Simulation summary

formula; space group; functional; remark; top optical phonon [cm-1]; measured
BiSbS3; Pnma; r²SCAN+rVV10; without LO-TO splitting; 311; -
LaP2; Cc; DFT (r2SCAN); without LO-TO splitting; 441; -
Cu2HfTeSeS; C2/m; DFT (r2SCAN); without LO-TO splitting; 308; -
La2MnZrS6; P2_1/c; DFT (r2SCAN); without LO-TO splitting; 356; -
Sr2WN3; P-1; DFT (r2SCAN); without LO-TO splitting; 901; -
CrSbS4; C2/m; r²SCAN+rVV10; without LO-TO splitting; 377; -
Sr2N; R-3m; r²SCAN+rVV10; without LO-TO splitting; 374; -
Sr2Pd3O8; R-3m; DFT (r2SCAN); without LO-TO splitting; 609; -
Sr3CaS4; P4/mmm; r²SCAN+rVV10; without LO-TO splitting; 286; -
K3Na4Si3(BF4)F18; Imm2; DFT (r2SCAN); "has imaginary modes; without LO-TO splitting"; 1105; -
DyNi(SO4)(OH)3; Pnma; r²SCAN+U; without LO-TO splitting; 3641; -
ZnWO4; C2/c; r²SCAN+rVV10; without LO-TO splitting; 914; "ZnWO4 (wolframite, P2/c): highest zone-centre phonon 906.9 cm⁻¹ (298 K, highest Raman-active mode, Ag; infrared modes not listed, Raman spectroscopy)"
RbKCa2Sb2; P4mm; r²SCAN+rVV10; without LO-TO splitting; 207; -
scheelite LaNbO4; -; DFT (r2SCAN); without LO-TO splitting; 807; LaNbO4 (C2/c): highest zone-centre phonon 803 cm⁻¹ (at room temperature, by Raman spectroscopy, on a polycrystal)
HfFeRuSi; F-43m; DFT (r2SCAN); without LO-TO splitting; 272; -
triclinic ZnMoO4; -; DFT (r2SCAN); without LO-TO splitting; 996; ZnMoO4 (P2/c): highest zone-centre phonon 878 cm⁻¹ (powder, FT-Raman)